Calculated properties

| compound | symmetry | system | functional | cell volume per atom [Å³ per atom] | observed |
|---|---|---|---|---|---|
| TaLi<sub>7</sub>O<sub>6</sub> | R3 | ε<sub>biax</sub> = -1.2% in the (0001) plane | r2SCAN+rVV10+SOC | 8.9 | - |
| Zr4Cr | R-3m | - | PBEsol | 19.8 | - |
| WNbAsP | Imm2 | - | PBEsol | 15.7 | - |
| HfTiGe4 | Amm2 | -1.2% biaxial strain in the (001) plane | PBEsol | 16.3 | - |
| CdAg<sub>2</sub>SiTe<sub>4</sub> | I-42m | - | PBEsol | 30.5 | - |
| LiAlI<sub>4</sub> (lithium aluminum iodide) | I-4 | ε<sub>biax</sub> = -1.5% in the (100) plane | Hartree-Fock+SOC | 51.0 | - |
| MoWTiTa | P4mm | - | PBEsol | 16.0 | - |
| RhRuCaP<sub>2</sub> | I-4m2 | - | SevenNet-l3i5 (machine-learned potential) | 16.2 | - |
| La2GaCu3O6 | C2/m | - | r²SCAN | 15.4 | - |
| NaS (disodium disulfide) | C2/m | - | r²SCAN | 20.8 | NaS (R-3m): volume = 26.23 Å³/atom (diffraction) |
| RhRbS<sub>2</sub> | R-3m | - | r²SCAN | 21.1 | - |
| AgNbO<sub>3</sub> (silver metaniobate) | P4mm | - | SCAN | 12.8 | AgNbO3 (Pbcm): volume = 12.15 Å³/atom (292 K, diffraction) |
| PdAuIn | Imma | - | HSE06 | 20.9 | - |
| Al<sub>2</sub>GaAs<sub>3</sub> | P3m1 | ε<sub>biax</sub> = +1.6% in the (11-20) plane | GFN1-xTB (tight binding) | 22.9 | - |
| KAlMo<sub>2</sub>O<sub>8</sub> (potassium aluminium molybdate) | P-3m1 | - | LC-ωPBE | 15.9 | - |
| phase III nitrate of potash | - | - | r²SCAN | 14.9 | volume = 15.53 Å³/atom (298 K, diffraction) |